formula & space group & case & functional & remark & result & experimental value \\
\hline
Ba4Tl3InSb4 & Cm & - & rev-vdW-DF2 & doubtful: it includes the strain energy of another functional's geometry & heat of formation -0.68 eV atom⁻¹ & - \\
tetragonal Ga3BP4 & P-4m2, No. 115 & +2.25% (001) biaxial strain & OFR2 & - & computed E_g (direct) 0.824 eV & - \\
monoclinic Cs2KRbAu2P2 & Pm, No. 6 & - & optB88-vdW & - & heat of formation -0.57 eV atom⁻¹ & - \\
orthorhombic In3AlSbAs3 & Amm2, No. 38 & - & r²SCAN & - & V/N 28.6 Å3/atom & - \\
Sc2PtCuAl4 & Amm2 & - & r²SCAN & - & V/N 16.8 Å3/atom & - \\
orthorhombic Cu2HgZrSe2Te2 & Fmm2, No. 42 & - & GGA-PBEsol & without LO-TO splitting & highest-frequency Γ mode without LO–TO splitting 258 1/cm & - \\
Hg3CdSe2Te2 & R3m & - & r²SCAN & without LO-TO splitting & highest-frequency Γ mode without LO–TO splitting 165 1/cm & - \\
monoclinic PbCdBr2I2 & C2/m, No. 12 & - & evGW0@r²SCAN & - & computed electronic band gap 4.17 eV & - \\
tetragonal FeO2 (iron oxide) & P42nm, No. 102 & uniaxial strain ε = +0.8% along [100] & GGA-PBEsol & - & maximum zone-centre vibrational frequency of the computational cell 759.1 1/cm; largest atomic spin magnetic moment 1.376 μ_B; strain energy per atom 0.155 meV atom⁻¹; σ (uniaxial, tension positive) 0.727 GPa & - \\
orthorhombic ZrSn2C3 (zirconium tin carbide) & Imm2, No. 44 & - & r²SCAN & - & lowest zone-center optical phonon frequency (negative if imaginary) 123.0 1/cm; directionally averaged lattice thermal conductivity κ_L at 300 K 61.23 W/(m K); κ_l,avg (300 K, no isotope scattering) 82.78 W/(m K) & - \\
hexagonal VS2 (vanadium sulfide) & P63mc, No. 186 & - & r²SCAN+D3(BJ) & - & density of states N(E) averaged over approximately E_F ± 0.2 eV 0.359 states/eV per atom; spin polarisation near the Fermi level 63.82 %; largest atomic spin magnetic moment 1.100 μ_B & - \\
hexagonal Ni3CuSn2 intermetallic & P6/mmm, No. 191 & - & GGA-PBEsol & - & elastic modulus C33 276.9 GPa; elastic modulus C44 52.81 GPa; direction-averaged ω_p 4.559 eV; basal-plane Drude plasma energy ħω_p 3.175 eV; c-axis unscreened plasma energy 6.494 eV; direction-averaged resistivity scaling figure of merit (ρ_0λ) 15.23 10⁻¹⁶ Ω m² & - \\
cubic MoSi (molybdenum silicide) & Pm-3m, No. 221 & - & TM & - & density of states N(E) averaged over approximately E_F ± 0.2 eV 1.171 states/eV per atom; average band velocity magnitude at E_F 4.356 10⁵ m/s & - \\
tetragonal KCoO2 (potassium cobalt oxide) & P4/nmm, No. 129 & +1% (001) biaxial strain & B3LYP & not the ground state & computed electronic band gap 2.85 eV & - \\
hexagonal LaTiSi3 (lanthanum titanium silicide) & P63/mmc, No. 194 & - & PET-OMAD-S (machine-learned potential) & - & bulk modulus B_0 104 GPa & - \\
hexagonal OsB2 & - & - & GGA-PBEsol & - & lowest zone-center optical phonon frequency (negative if imaginary) 132.3 1/cm; phonon-limited basal-plane resistivity at 300 K 59.40 μΩ-cm; c-axis resistivity due to electron-phonon scattering at 300 K 26.46 μΩ-cm; λ_e-ph 0.623; conduction-electron mean free path at 300 K 3.991 nm & OsB2 (orthorhombic, Pmmn): resistivity = 36 μΩ cm (ceramic, 300 K, four-probe ac resistivity), electron–phonon coupling constant = 0.41 (ceramic, by McMillan's formula, heat capacity and Tc) \\
tetragonal KRb2VO4 (potassium rubidium vanadium oxide) & I-42m, No. 121 & at 2.5 gigapascals & r²SCAN & without LO-TO splitting & highest-frequency Γ mode without LO–TO splitting 839 1/cm & - \\
tetragonal TiRuFeAl intermetallic & I-4m2, No. 119 & - & PBEsol+DMFT & - & largest long-lived d-shell local moment in the paramagnetic state 0.626 μ_B; largest instantaneous d-shell magnetic moment 1.811 μ_B; quasiparticle mass renormalisation 1.516 & - \\
tetragonal Pd4S (palladium sulfide) & P-421c, No. 114 & - & AM05 & - & density of states N(E) averaged over approximately E_F ± 0.2 eV 0.529 states/eV per atom & - \\
Li2RhSb & F-43m & - & GGA-PBEsol & - & density of states N(E) averaged over approximately E_F ± 0.2 eV 0.458 states/eV per atom; average band velocity magnitude at E_F 6.853 10⁵ m/s; direction-averaged ω_p 6.321 eV; direction-averaged resistivity scaling figure of merit (ρ_0λ) 8.871 10⁻¹⁶ Ω m² & - \\
rhombohedral MgBi2Te4 (magnesium bismuth telluride) & R-3m, No. 166 & - & DD-r²SCANH & - & computed electronic band gap 1.25 eV & - \\
monoclinic Ge2C3 & C2/m, No. 12 & - & WC & doubtful: it includes the strain energy of another functional's geometry & heat of formation 0.95 eV atom⁻¹ & - \\
rhombohedral ZnAl2S4 (zinc aluminum sulfide) & R-3m, No. 166 & - & vdW-DF3-opt2 & - & lowest zone-center optical phonon frequency (negative if imaginary) 54.28 1/cm & - \\
tetragonal Ba2AgPO6 & I4/m, No. 87 & - & r²SCAN+rVV10 & - & computed E_g (direct) 0.571 eV & - \\